First-principles data

DFT-PBEsol gives anatase-type tin(IV) oxide (biaxially strained by -3% in the (100) plane) a lowest optical phonon at the zone centre (negative if imaginary) of 137.1 cm⁻¹, a mean electronic relative permittivity of 4.002 and a long-wavelength refractive index (mean over directions) of 2.001. As measured, unstrained SnO2 (P42/mnm) has an electronic permittivity of 4.05 (average over crystal directions) and a refractive index of 2 (at 589 nm).

SevenNet-l3i5 (machine-learned potential) gives MgCd3Zn2O6 (Cm) an energy of formation of -1.40 eV per atom.

DFT (LDA) gives AlB7N8 (Imm2) a volume of 8.9 Å³ per atom.

vdW-DF-C09 predicts that Co3Zn2O8 (P6_3mc) has a net moment of 0.23 μB per atom.

PBE+D3(BJ)-ATM gives Cu6Ir3Pt (P-6m2) (under 4 GPa) a volume of 12.8 Å³ per atom.

DFT-PBEsol predicts that W3Ag (P2/m) (uniaxial strain ε = -2% along [010]) has a density of states within about 0.2 eV of the Fermi level of 0.637 states/eV per atom.

MACE-MPA-0 (machine-learned potential) predicts that Mg2BeZnTe4 (R3m) has a bulk modulus of 46 GPa.

DFT-PBEsol gives BaSrF4 (P4/nmm) a static permittivity of 7.9.

MACE-MPA-0 (machine-learned potential) predicts that WHfO4 (Cmmm) (remark: doubtful: it relaxed to a cell whose proportions differ from the given one's by over 8%) has a lowest optical phonon at the zone centre (negative if imaginary) of -186.2 cm⁻¹.

MACE-MPA-0 (machine-learned potential) predicts that YAg3C (Pm-3m) (remark: without LO-TO splitting) has a top optical phonon of 304 cm⁻¹.

BLYP+SOC predicts that TiWN2 (P-6m2) (at the lattice parameters of HfWN2) has a density of states within about 0.2 eV of the Fermi level of 0.161 states/eV per atom and a mean Fermi velocity of 1.992 10⁵ m/s.

PET-OMat-S (machine-learned potential) predicts that Sn2GeTe3 (P-3m1) (+1.6% biaxial strain in the (10-10) plane) has a volume of 31.3 Å³ per atom.